Simulation summary

Q: What does PBE+U give for VTcF6 (R-3)?
A: The maximum local magnetic moment is 2.12 μB, the μ_0M_s is 0.00 T and the lowest energy among non-FM spin configurations, referenced to FM is -126 meV per magnetic atom.

Q: What does r2SCAN+rVV10 give for half-Heusler LuPdSb?
A: The formation energy per atom is -1.17 eV/atom.

Task: estimate the r²SCAN result for Mn2HfIn (Fm-3m).
Answer: ρ 9.59 g/cm³, ΔE vs. competing phases 96 meV per atom, cohesive energy E_c 3.88 eV/atom and Fermi-level density of states 0.81 per eV per atom

Task: estimate the PBE result for Na4BaTe3 (R-3m).
Answer: magnetization M 0.00 μB/atom

Task: estimate the r²SCAN result for YPt2In (Fm-3m).
Answer: magnetization M 0.00 μB/atom

Task: estimate the r²SCAN result for KNi2Sb2 (C2/m).
Answer: magnetization M 0.00 μB/atom

Q: What does PBE give for Cs2Ca3SnSb4 (P42/mcm)?
A: The computed direct band gap is 0.67 eV.

Q: What does r²SCAN give for CuMnCl4 (I-4)?
A: The ρ is 2.64 g/cm³, the ΔE vs. competing phases is 64 meV per atom and the cohesive energy E_c is 3.17 eV/atom.

Task: estimate the r²SCAN result for beta′-TaRu.
Answer: formation energy per atom -0.35 eV/atom

Task: estimate the r²SCAN result for ThSe (Fm-3m) (no spin).
Answer: atomic volume 26.2 A^3/atom
When ThSe (Fm-3m) is measured, the volume is 25.19 Å³/atom (diffraction).

Q: What does r2SCAN+rVV10 give for YIn3Cl6 (R-3)?
A: The atomic volume is 31.8 A^3/atom.

Task: estimate the HSE06+D3 result for Na2AuO2 (Ibam).
Answer: atomic volume 15.3 A^3/atom

Q: What does r2SCAN+rVV10 give for LiLuBr4 (P2/c)?
A: The ρ is 4.99 g/cm³, the ΔE vs. competing phases is 21 meV per atom and the cohesive energy E_c is 3.95 eV/atom.

Q: What does r²SCAN give for LaMnCuGe2 (P4/nmm)?
A: The atomic volume is 18.9 A^3/atom.

Task: estimate the r²SCAN result for Ba2AlAsO6 (Fm-3m).
Answer: formation energy per atom -2.53 eV/atom

Q: What does r²SCAN give for LuAu (Cmcm)?
A: The magnetization M is 0.00 μB/atom.